First-principles data

Within HSE06@PBE, SnO2 (P3221) is found to have a theoretical VBM–CBM gap of 3.29 eV. Experimentally, SnO2 (rutile, P42/mnm) has a band gap of 3.5 eV.

Within DFT (PBEsol), SiO2 (Fddd) (+1.2% uniaxial strain along [001]) is found to have a theoretical VBM–CBM gap of 5.58 eV. Measurements on unstrained SiO2 (phase not stated) find a band gap of 9.0 eV (indirect).

A nanosheet of Tl3Ga3Se4Te2 was studied in HSE06@PBE, where its theoretical VBM–CBM gap equals 1.22 eV.

InAlO3 (Imma) was studied in PBE0@PBE, where its theoretical VBM–CBM gap equals 4.10 eV.

AuAgSn2 (Imm2) (on the lattice of AuCuSn2) was studied in DFT (LDA), where its theoretical VBM–CBM gap equals 0.00 eV.

Within WC, ordered Sn0.5Ge0.5O2 (Cmmm) (-1.5% biaxial strain in the (010) plane) (remark: doubtful: the result may owe much to the strain of another method's geometry) is found to have a theoretical VBM–CBM gap of 0.93 eV.

Al3B5N8 (Pmm2) (at 1 GPa) was studied in rev-vdW-DF2, where its theoretical VBM–CBM gap equals 3.50 eV.

Within GW (G0W0 from PBE), PbZrN2 (P3m1) (at 6 GPa) is found to have a theoretical VBM–CBM gap of 0.93 eV.

ordered TaW0.5Mo0.5Se4 (P3m1) (+1.5% biaxial strain in the (0001) plane) was studied in PBE+D3(BJ), where its theoretical VBM–CBM gap equals 0.00 eV.

Within PBE0@PBE, ordered GeS0.25Se0.5Te0.25 (Pm) (+2% uniaxial strain along [100]) is found to have a theoretical VBM–CBM gap of 1.76 eV.

A nanosheet of Sb2Se2Te (-1.5% biaxial strain in its plane) was studied in LAK, where its theoretical VBM–CBM gap equals 1.07 eV.

HfGeSi2O8 (I-4m2) was studied in LAK, where its theoretical VBM–CBM gap equals 2.26 eV.

Within DFT (PBEsol), ZrMoSi (P-62m) (at 3 GPa) is found to have a theoretical VBM–CBM gap of 0.00 eV.

ordered Sc0.4In0.4Al0.2N (R3m) was studied in DFT (PBE), where its theoretical VBM–CBM gap equals 1.79 eV.

ordered Zn0.5Hg0.5I2 (P-4m2) (+1.2% biaxial strain in the (001) plane) was studied in HSE06@PBE, where its theoretical VBM–CBM gap equals 2.45 eV.

Pb2SeTe (P-4m2) was studied in hybrid DFT (HSE06), where its theoretical VBM–CBM gap equals 0.82 eV. In experiments on PbSe0.5Te0.5 (alloy, Fm-3m), the band gap is 0.3 eV (300 K, optical gap).